{"compound": "MoSnSe4", "space_group": "P-6m2", "system": "lattice parameters set to MoReSe4 values", "method": "rev-vdW-DF2", "density of states within about 0.2 eV of the Fermi level [states/eV per atom]": 0.359}
{"compound": "V2MoRu", "space_group": "Fm-3m", "system": "under 1.5 GPa pressure", "method": "PBEsol", "density of states within about 0.2 eV of the Fermi level [states/eV per atom]": 0.522}
{"compound": "WIrO4", "space_group": "Cmmm", "system": "-0.8% [010] uniaxial strain", "method": "optB88-vdW", "density of states within about 0.2 eV of the Fermi level [states/eV per atom]": 0.300, "energy relative to the unstrained cell [meV/atom]": 0.973, "uniaxial stress, positive in tension [GPa]": -3.013}
{"compound": "ZrS2", "space_group": "Fm-3m", "method": "LDA", "remark": "doubtful", "density of states within about 0.2 eV of the Fermi level [states/eV per atom]": 0.224}
{"compound": "CoNi2Al3", "space_group": "P4/mmm", "system": "+4.5% shear, axes [100] and [001]", "method": "PBE+rVV10L", "density of states within about 0.2 eV of the Fermi level [states/eV per atom]": 0.499, "energy relative to the unstrained cell [meV/atom]": 9.783, "shear stress [GPa]": 5.833}
{"compound": "ordered Sr0.5Ca0.5CuO2", "space_group": "I4/mmm", "system": "+0.5% (001) biaxial strain", "method": "PBE", "density of states within about 0.2 eV of the Fermi level [states/eV per atom]": 0.193, "energy relative to the unstrained cell [meV/atom]": 0.456}
{"compound": "FeCo2CSn", "space_group": "P4/mmm", "method": "revTPSS", "density of states within about 0.2 eV of the Fermi level [states/eV per atom]": 0.468, "spin polarisation near the Fermi level [%]": 11.72, "largest spin moment on one atom [μB]": 1.500}
{"compound": "ε-Cu3Sn", "space_group": "Pmmn", "system": "-1.2% (001) biaxial strain", "method": "PBE", "density of states within about 0.2 eV of the Fermi level [states/eV per atom]": 0.264}
{"compound": "BaSrIrO4", "space_group": "I4mm", "system": "+1.6% (001) biaxial strain", "method": "PBEsol", "density of states within about 0.2 eV of the Fermi level [states/eV per atom]": 0.568, "energy relative to the unstrained cell [meV/atom]": 6.902, "mean in-plane stress, positive in tension [GPa]": 4.872}
{"compound": "MoVP2", "space_group": "Imm2", "method": "PBEsol", "density of states within about 0.2 eV of the Fermi level [states/eV per atom]": 0.519, "mean Fermi velocity [10⁵ m/s]": 3.745}
{"compound": "β-NiGa", "method": "vdW-DF2", "density of states within about 0.2 eV of the Fermi level [states/eV per atom]": 0.537, "mean Fermi velocity [10⁵ m/s]": 5.969}
{"compound": "Cd4P2Se", "space_group": "P-6m2", "method": "LDA", "density of states within about 0.2 eV of the Fermi level [states/eV per atom]": 0.064}
{"compound": "NiCu2Hg", "space_group": "P4/mmm", "method": "PBE", "density of states within about 0.2 eV of the Fermi level [states/eV per atom]": 0.321, "mean Fermi velocity [10⁵ m/s]": 5.159}
{"compound": "B2NP", "space_group": "P-3m1", "method": "rSCAN", "density of states within about 0.2 eV of the Fermi level [states/eV per atom]": 0.268, "mean Fermi velocity [10⁵ m/s]": 10.28}
{"compound": "SrPb3", "space_group": "Pm-3m", "method": "PBEsol", "remark": "doubtful", "density of states within about 0.2 eV of the Fermi level [states/eV per atom]": 0.453, "mean Fermi velocity [10⁵ m/s]": 4.659}
{"compound": "B2 ZrPd", "space_group": "Pm-3m", "method": "WC", "density of states within about 0.2 eV of the Fermi level [states/eV per atom]": 1.173, "mean Fermi velocity [10⁵ m/s]": 4.846}
{"compound": "ordered Hf0.4Zr0.6N", "space_group": "C2/m", "system": "+1.5% shear, axes [001] and [010]", "method": "r2SCAN", "density of states within about 0.2 eV of the Fermi level [states/eV per atom]": 0.309}
{"compound": "hcp Cu", "space_group": "P63/mmc", "system": "+0.8% biaxial strain in the (0001) plane", "method": "PBE", "density of states within about 0.2 eV of the Fermi level [states/eV per atom]": 0.336, "mean Fermi velocity [10⁵ m/s]": 9.796, "energy relative to the unstrained cell [meV/atom]": 1.212, "mean in-plane stress, positive in tension [GPa]": 2.121}
{"compound": "Li2Pd", "space_group": "R3m", "method": "PBE", "density of states within about 0.2 eV of the Fermi level [states/eV per atom]": 0.330, "mean Fermi velocity [10⁵ m/s]": 7.779}
{"compound": "B1 TaC", "method": "PBE", "density of states within about 0.2 eV of the Fermi level [states/eV per atom]": 0.322, "mean Fermi velocity [10⁵ m/s]": 9.457}
{"compound": "WRu2", "space_group": "Fd-3m", "method": "rev-vdW-DF2", "density of states within about 0.2 eV of the Fermi level [states/eV per atom]": 1.298}
{"compound": "CaZrIn3Sn3", "space_group": "P4mm", "method": "LDA", "density of states within about 0.2 eV of the Fermi level [states/eV per atom]": 0.507}
{"compound": "Sr2RuO2S2", "space_group": "Imm2", "system": "+2% (001) biaxial strain", "method": "PBEsol", "remark": "doubtful: the average over energy may be far from the value at the Fermi level itself, and can even change the other way", "density of states within about 0.2 eV of the Fermi level [states/eV per atom]": 0.559}
{"compound": "RbKRe4As4", "space_group": "C2/m", "system": "+1.5% biaxial strain in the (010) plane", "method": "PBE", "density of states within about 0.2 eV of the Fermi level [states/eV per atom]": 0.514}
{"compound": "ordered In0.5Al0.5P0.5Sb0.5", "space_group": "P3m1", "system": "lattice parameters set to GaAlPSb values", "method": "optB86b-vdW", "density of states within about 0.2 eV of the Fermi level [states/eV per atom]": 0.138}
{"compound": "ScCu2", "space_group": "I4/mmm", "method": "revTPSS", "density of states within about 0.2 eV of the Fermi level [states/eV per atom]": 0.382, "mean Fermi velocity [10⁵ m/s]": 5.070}
{"compound": "SrCu4As2", "space_group": "R-3m", "system": "-3% biaxial strain in (0001), no Poisson relaxation", "method": "MS2", "density of states within about 0.2 eV of the Fermi level [states/eV per atom]": 0.275}
{"compound": "δ′-Ti2N", "space_group": "I41/amd", "system": "+1% biaxial strain in the (001) plane", "method": "PBEsol", "density of states within about 0.2 eV of the Fermi level [states/eV per atom]": 0.440, "energy relative to the unstrained cell [meV/atom]": 3.545, "mean in-plane stress, positive in tension [GPa]": 4.591}
{"compound": "NbTa5IrPt", "space_group": "Pmm2", "system": "+1% (100) biaxial strain", "method": "PBE", "density of states within about 0.2 eV of the Fermi level [states/eV per atom]": 0.742, "energy relative to the unstrained cell [meV/atom]": 5.186, "mean in-plane stress, positive in tension [GPa]": 4.834}
{"compound": "Ti3Cu", "space_group": "Pm-3n", "method": "LDA (VWN)", "remark": "doubtful: the average over energy may be far from the value at the Fermi level itself, and can even change the other way", "density of states within about 0.2 eV of the Fermi level [states/eV per atom]": 1.326}
{"compound": "Pd", "space_group": "Fm-3m", "measured": "shear modulus 46.15 GPa (cubic, 298 K), Young's modulus 117 GPa (cold worked), C11 227.1 GPa (single crystal, 300 K), C12 175.2 GPa (280 K)", "method": "PBE", "density of states within about 0.2 eV of the Fermi level [states/eV per atom]": 2.228, "mean Fermi velocity [10⁵ m/s]": 2.757, "shear modulus (Hill average) [GPa]": 43.20, "Young's modulus (Hill average) [GPa]": 119.4, "elastic constant C11 [GPa]": 199.8, "elastic constant C12 [GPa]": 152.7}
{"compound": "PtTa4C4Sn", "space_group": "P3m1", "method": "LAK", "density of states within about 0.2 eV of the Fermi level [states/eV per atom]": 0.556}